DFT results

Compound  Symmetry  Case  Theory  Theoretical bandgap [eV]  observed
Ca₂Au₂GaSn₃  Cm, #8  at 0.5 GPa  hybrid DFT (HSE06)  0.00  -
KTlO  C2/m  +1.6% uniaxial strain along [100], other dimensions held  GW (G0W0@HSE06)  2.39  -
PuRh3  Pm-3m  +1.2% biaxial strain in the (111) plane  hybrid DFT (HSE06)  0.00  unstrained PuRh3 (AuCu3 type, Pm-3m): band gap 0 eV (metallic, no gap)
hafnon (hafnium silicate)  -  -0.5% biaxial strain in the (001) plane  hybrid DFT (HSE06)  7.28  unstrained HfSiO4 (amorphous): band gap 6.0 eV
NbV₂Si  Ama2, #40  +0.5% biaxial strain in the (100) plane  hybrid DFT (HSE06)  0.00  -
Mg₄SnSiO₈  P3m1, #156  -  WC  3.06  -
HfSeTe  P3m1, #156  -  hybrid DFT (HSE06)  0.29  -
Sr2Pt2SiGe5  Amm2  -  DFT (PBEsol)  0.00  -
Fe₄TiSi₃  P4/mmm, #123  -2% biaxial strain in the (001) plane  v2-sregTM  0.00  -
Zr₃PdNiCuAl₃  P-6, #174  +1.5% biaxial strain in the (11-20) plane  HSEsol+SOC  0.00  -
Hg7Cu  Fmmm  -  hybrid DFT (HSE06)  0.00  -
ZnN₆  C2, #5  -2% biaxial strain in the (001) plane  hybrid DFT (HSE06)  5.03  -
Ca₄Zn₂N₂AsP  Pm, #6  -  hybrid DFT (HSE06)  1.57  -
delafossite ScCuO₂  R-3m, #166  +4.5% biaxial strain in the (11-20) plane, other dimensions held  DFT (r2SCAN)  2.28  unstrained ScCuO2 (3-layer polytype, R-3m): optical gap 3.88 eV (powder, UV-vis absorption spectra)
C₄H₇BrClNS₂  Cc, #9  at 2 GPa  HSE06+D3  3.58  -
bismuth tungstate (Bi₂WO₆)  C2/m, #12  -1.5% uniaxial strain along [010]  mBJ  2.68  -
Hf2Zr6ON  Fm-3m  +1% uniaxial strain along [110], other dimensions held  AM05  0.00  -
Mo₃GaC₂  P6₃/mmc, #194  -  GAM  0.00  -
NaAuSe  P6₃/mmc, #194  -  hybrid DFT (HSE06)  0.00  -
SrNiMnGe₂  I-4m2, #119  -  GAM  0.00  -
La₄SnSe₃  I4/mmm, #139  -1.5% uniaxial strain along [110]  AM05  0.00  -
CS₁₄  R-3m, #166  at 4 GPa  evGW0@r²SCAN  3.94  -
AgGaP2SeS5  P1  -  B1WC  2.02  -
AlSe  I4/mmm  on the lattice of InSe  hybrid DFT (HSE06)  0.70  -